{"formula": "In3AsS2", "sg": "C2/m", "xc": "r2SCAN-L", "mean density of states in a window of roughly ±0.4 eV centred on EF [states/eV per atom]": 0.262}
{"formula": "LuCo2", "sg": "I41/amd", "xc": "optB88-vdW", "mean density of states in a window of roughly ±0.4 eV centred on EF [states/eV per atom]": 1.250, "spin polarization near the Fermi level [%]": -37.02, "highest spin magnetic moment among all atomic sites [Bohr magnetons]": 0.886}
{"formula": "FePd3", "sg": "P4/mmm", "xc": "r²SCAN", "mean density of states in a window of roughly ±0.4 eV centred on EF [states/eV per atom]": 0.849, "max. Γ phonon freq. (computed cell) [1/cm]": 222.6, "highest spin magnetic moment among all atomic sites [Bohr magnetons]": 3.638, "observed": "FePd3 (ordered AuCu3 type, Pm-3m): ordered moment = 2.73 μB (for Fe)"}
{"formula": "HfZrTiTe6", "sg": "R3", "xc": "r2SCAN+D3(BJ)", "mean density of states in a window of roughly ±0.4 eV centred on EF [states/eV per atom]": 0.385, "max. Γ phonon freq. (computed cell) [1/cm]": 227.2}
{"formula": "Pt4Rh6LiAu", "sg": "I4/mmm", "xc": "vdW-DF", "mean density of states in a window of roughly ±0.4 eV centred on EF [states/eV per atom]": 1.395}
{"formula": "θ-manganese mononitride", "sg": "I4/mmm", "xc": "EV93", "mean density of states in a window of roughly ±0.4 eV centred on EF [states/eV per atom]": 0.359, "highest spin magnetic moment among all atomic sites [Bohr magnetons]": 3.373, "observed": "MnN (θ, tetragonally distorted rocksalt, I4/mmm): ordered moment = 3.3 μB (for Mn, 298 K, neutron powder diffraction)"}
{"formula": "Fe2Al", "sg": "P-3m1", "xc": "GGA-PBEsol", "mean density of states in a window of roughly ±0.4 eV centred on EF [states/eV per atom]": 0.616, "spin polarization near the Fermi level [%]": -8.84, "highest spin magnetic moment among all atomic sites [Bohr magnetons]": 2.139}
{"formula": "MnHfSb2", "sg": "P-3m1", "xc": "LAK", "mean density of states in a window of roughly ±0.4 eV centred on EF [states/eV per atom]": 0.362, "spin polarization near the Fermi level [%]": -0.18, "highest spin magnetic moment among all atomic sites [Bohr magnetons]": 4.028}